compound	space group	system	method	remark	mean hole mass in HSE06 [mₑ]	observed
Cd₂BeTe₃	Cc	-	HSE06 with spin-orbit coupling where it matters, averaged at 300 K, over all directions	-	0.52	-
Cs₂Rb₂BaSrTh₂O₈	C2/m	carriers: holes	HSE06 with spin-orbit coupling where it matters, averaged at 300 K, over all directions	-	1.43	-
SrMg2As2	P63/mmc	-	HSE06 with spin-orbit coupling where it matters, averaged at 300 K, over all directions	-	0.41	-
Be₂SeS	P6₃mc	-	HSE06 with spin-orbit coupling where it matters, averaged at 300 K, over all directions	-	0.57	-
Be4TeS3	Pmc21	carriers: holes	HSE06 with spin-orbit coupling where it matters, averaged at 300 K, over all directions	-	0.72	-
copper aluminum telluride	Pmc2₁	carriers: holes	HSE06 with spin-orbit coupling where it matters, averaged at 300 K	-	0.44	-
ZnAl₂P₂S	Pca2₁	carriers: holes	HSE06 with spin-orbit coupling where it matters, averaged at 300 K	-	0.91	-
zinc diphosphide	P4₁2₁2	carriers: holes	HSE06 with spin-orbit coupling where it matters, averaged at 300 K	-	0.62	ZnP2 (P21/c): hole mass 4.27 m_e (along a, exciton reflectivity and transmission spectra)
Be3WN4	I-42m	-	HSE06 with spin-orbit coupling where it matters, averaged at 300 K, over all directions	-	0.97	-
InAlSe₂	C2/c	carriers: holes	HSE06 with spin-orbit coupling where it matters, averaged at 300 K, over all directions	-	0.42	-
ZnBeTe2	Pna21	carriers: holes	HSE06 with spin-orbit coupling where it matters, averaged at 300 K, over all directions	-	0.43	-
MgZnSi₂As₄	I4̄	-	HSE06 with spin-orbit coupling where it matters, averaged at 300 K, over all directions	-	0.39	-
palladium diphosphide	C2/c	-	HSE06 with spin-orbit coupling where it matters, averaged at 300 K, over all directions	-	0.62	-
MgSiAs2	Pna21	carriers: holes	HSE06 with spin-orbit coupling where it matters, averaged at 300 K, over all directions	-	0.47	-
AgBeAlTe3	Cc	carriers: holes	HSE06 with spin-orbit coupling where it matters, averaged at 300 K, over all directions	-	0.50	-
Cu₂HgSiTe₃S	Cm	-	HSE06 with spin-orbit coupling where it matters, averaged at 300 K, over all directions	-	0.31	-
GaAlP₂	P4̄m2	-	HSE06 with spin-orbit coupling where it matters, averaged at 300 K, over all directions	-	0.59	-
Ca3PN	Pnma	carriers: holes	HSE06 with spin-orbit coupling where it matters, averaged at 300 K, over all directions	-	0.79	-
SrBePH	P3m1	-	HSE06 with spin-orbit coupling where it matters, averaged at 300 K, over all directions	-	0.69	-
cadmium silicon diphosphide	Pna2₁	carriers: holes	HSE06 with spin-orbit coupling where it matters, averaged at 300 K, over all directions	-	0.49	CdSiP2 (chalcopyrite, I-42d): hole mass 0.7 m_e
TmAuS₂	Pnma	-	HSE06 with spin-orbit coupling where it matters, averaged at 300 K, over all directions	without spin-orbit coupling	0.87	-
CH₃NH₃TlGe₂Cl₆	P1	carriers: holes	HSE06 with spin-orbit coupling where it matters, averaged at 300 K, over all directions	-	0.73	-
MgBe₂SeS₂	Imm2	-	HSE06 with spin-orbit coupling where it matters, averaged at 300 K, over all directions	-	0.71	-
chalcopyrite zinc silicon diphosphide	-	-	HSE06 with spin-orbit coupling where it matters, averaged at 300 K	-	0.48	hole mass 0.4 m_e (300 K, Hall effect)